[SevenNet-l3i5 (machine-learned potential)] YNbO4 (I-4m2): V/N = 15 Å^3/atom [experiment: YNbO4 (C2/c): volume 12.36 Å³/atom (diffraction)]
[PET-OMat-S (machine-learned potential)] orthorhombic Pd3Nb2S8 (Pbam): V/N = 22 Å^3/atom
[GGA-PBEsol] monoclinic ordered W0.75Mo0.25Si2 (P2/m): V/N = 13 Å^3/atom
[GGA-PBEsol] monoclinic InAl5N6 (Cm), biaxially strained by +1.2% in the (100) plane: V/N = 11 Å^3/atom
[r²SCAN] Ge5Se2Te3 (R-3m), at 2 GPa: V/N = 24 Å^3/atom
[r²SCAN] perovskite barium zirconium trisulfide (Pnma), biaxially strained by +3% in the (100) plane: V/N = 25 Å^3/atom
[SevenNet-0 (machine-learned potential)] TaNO (C2/m), -1.5% uniaxial strain along [010]: V/N = 14 Å^3/atom [experiment: unstrained TaNO (C2/m): volume 13.51 Å³/atom (diffraction)]
[GGA-PBE] monoclinic ordered Sn0.125Ge0.625Si0.25 (Cm): V/N = 24 Å^3/atom